Simulation summary

KHoS2 in R-3m / r2SCAN / volume per atom: 25.5 Å³ per atom; vs measured: volume = 25.39 Å³/atom (303 K, diffraction)
strontium lead hafnium oxide Sr$_{23}$PbHf$_4$O$_{32}$ in Cmmm / r2SCAN0 / volume per atom: 17.2 Å³ per atom
barium tellurate (BaTeO$_4$) in P2$_1$/c / r2SCAN / volume per atom: 16.9 Å³ per atom; vs measured: volume = 16.71 Å³/atom (295 K, diffraction)
AuSi$_{15}$C$_{16}$ in I$\bar{4}$3m / r2SCAN / volume per atom: 10.6 Å³ per atom
zirconium oxide Zr$_{36}$O in P$\bar{3}$m1, non-spin-polarized / r2SCAN / volume per atom: 22.9 Å³ per atom
intermetallic ScMgMo in P4/nmm / LDA / volume per atom: 19.2 Å³ per atom
silver orthothioantimonite (Ag$_3$SbS$_3$) in P2$_1$2$_1$2$_1$ / r2SCAN / volume per atom: 23.7 Å³ per atom; vs measured: Ag3SbS3 (R3c): volume = 21.94 Å³/atom (diffraction)
intermetallic Rh$_3$ZnAl$_2$ in P$\bar{3}$m1 / r2SCAN / volume per atom: 13.2 Å³ per atom
gallium trifluoride (GaF$_3$) in C2/m / r2SCAN / volume per atom: 13.0 Å³ per atom; vs measured: GaF3 (R-3c): volume = 11.77 Å³/atom (293 K, diffraction)
BeO in Fm-3m / HSE06 / volume per atom: 5.9 Å³ per atom; vs measured: BeO (P63mc): volume = 6.90 Å³/atom (diffraction)
lanthanum scandium tungsten oxide La$_{17}$Sc$_6$WO$_{36}$ in P1 / HSE06 / volume per atom: 16.1 Å³ per atom
intermetallic WMn$_3$Ni$_{12}$ in P4/mmm / r2SCAN / volume per atom: 11.3 Å³ per atom